TaMoO4 (P21/c) by DFT (LDA) -> electronic density of states near the Fermi level (within about 0.4 eV) 0.492 states/eV per atom, spin polarisation of the electronic states near the Fermi level 10.08 %, maximum atom-resolved spin moment 1.767 Bohr magnetons
ZrTi2CrC4 (C2/m), +1% biaxial strain in the (001) plane, other dimensions held by DFT (PBEsol) -> mean nearest-neighbour (NN) spacing 2.143 Å, minimum distance from Ti to its nearest neighbors 2.118 Å, maximum first-shell bond length around titanium 2.212 Å
Sc3AlB (Pm-3m), at 6 GPa by PET-OMat-S (machine-learned potential) -> average volume per atom 18.7 Å³ per atom
beta-Mn2V2O7 (C2/m), +3% biaxial strain in the (100) plane by PW91 -> magnetic moment per atom 0.91 Bohr magnetons per atom
HfTiNbN3 (P-3m1, No. 164), uniaxially strained by +3% along [0001] by DFT (r2SCAN) -> lattice constant a 3.081 Å, lattice constant c 15.65 Å, mass density 9.328 g cm⁻³, mean nearest-neighbour (NN) spacing 2.185 Å, minimum distance from N to its nearest neighbors 2.116 Å, maximum first-shell bond length around nitrogen 2.248 Å
InGaN2 (Cm, No. 8) by HSE06@PBE -> calculated Eg (direct) 1.514 eV; vs experiment: In0.5Ga0.5N (alloy, wurtzite, P63mc): band gap 1.75 eV (film, 295 K, optical absorption)
hcp Au (P63/mmc, No. 194), [1-100]–[0001] shear strain: +5.4% by DFT (r2SCAN) -> softest optical mode frequency at q = 0 (negative if unstable) 29.69 cm⁻¹
GeSiO4 (P321, No. 150) by DFT (r2SCAN) -> average volume per atom 16.7 Å³ per atom
WMoN2 (P3m1), +3% biaxial strain in the (0001) plane by PET-OMat-S (machine-learned potential) -> average volume per atom 10.6 Å³ per atom
HfTiMo2C4 (C2/m), -1% uniaxial strain along [010] by DFT (PBE) -> average volume per atom 10.8 Å³ per atom
Sc2AlAs3 (P-6m2, No. 187) by DFT (PBEsol) -> ΔHf -0.89 eV per atom
Sn4S5Se3 (Cm, No. 8), ordering with Cm symmetry, 50% of pairs unlike by PET-OMAD-S (machine-learned potential) (remark: doubtful: it includes the strain energy of another functional's geometry) -> energy relative to the Cm ordering with 33% unlike pairs -4.085 meV atom⁻¹
CaV2O6 (C2/m) by DFT (PBE) (remark: doubtful) -> hole conductivity effective mass (directional harmonic mean) 6.223 m_e
SbAlPAs (Pmn21, No. 31) by optB88-vdW -> calculated electronic band gap 0.00 eV
LaPdGa6 (P4/mmm), -2.4% biaxial strain in the (110) plane by DFT (PBE) -> lattice constant a 4.451 Å, lattice constant c 7.805 Å, mass density 7.137 g cm⁻³, mean nearest-neighbour (NN) spacing 2.639 Å, minimum distance from Pd to its nearest neighbors 2.595 Å, maximum first-shell bond length around palladium 2.595 Å; vs experiment: unstrained LaPdGa6 (P4/mmm): a = 4.376, c = 7.923 Å (single crystal, single-crystal X-ray diffraction)
CoNi7SiGe7 (Cm, No. 8), (100)-plane biaxial strain: +2.25% by PET-OMat-S (machine-learned potential) -> E(ε) − E(0) 4.411 meV atom⁻¹, mean in-plane normal stress in the tension-positive convention 2.135 GPa